Computed values

formula & symmetry & system & measured & functional & cell volume per atom [Å³/atom] \\
\hline
In2GaAl2N5 & R3m & +2.4% biaxial strain in the (0001) plane & - & PET-OMAD-S+D3(BJ) (machine-learned potential) & 12.8 \\
monoclinic Al$_2$Ga$_3$InSb$_6$ & Cm, monoclinic & - & - & MACE-MPA-0 (machine-learned potential) & 30.8 \\
AgNaS & Cmcm & - & - & PBEsol & 20.6 \\
orthorhombic SnTiBa$_2$O$_6$ & Pmm2, orthorhombic & +0.75% equibiaxial strain in (001) & - & MACE-MPA-0 (machine-learned potential) & 14.1 \\
Mg3Au & P63/mmc & -0.8% biaxial strain in the (0001) plane & unstrained Mg3Au (P63/mmc): volume 19.72 Å³/atom (diffraction) & optB88-vdW & 20.3 \\
rhombohedral Co$_3$RuSi$_4$ & R3, rhombohedral & - & - & PBEsol & 11.2 \\
monoclinic Rb$_{2}$MoO$_{4}$ & C2/m & - & volume 20.24 Å³/atom (diffraction) & PBE & 21.4 \\
hexagonal ZnMgGeSb$_2$ & P$\bar{6}$m2, hexagonal & - & - & r²SCAN & 26.4 \\
LaRu2P2 & I4/mmm & -2.4% biaxial strain in the (110) plane & - & WC & 16.6 \\
Heusler Pd$_2$LiGe & - & - & - & PBE+rVV10L & 13.9 \\
TiSi2O6 & C2 & at 5 GPa & - & SevenNet-0 (machine-learned potential) & 13.1 \\
wurtzite InP & - & -1% strain applied along the [0001] axis & unstrained InP (F-43m): volume 25.41 Å³/atom (diffraction) & PET-MAD-S 1.6 (machine-learned potential) & 25.6 \\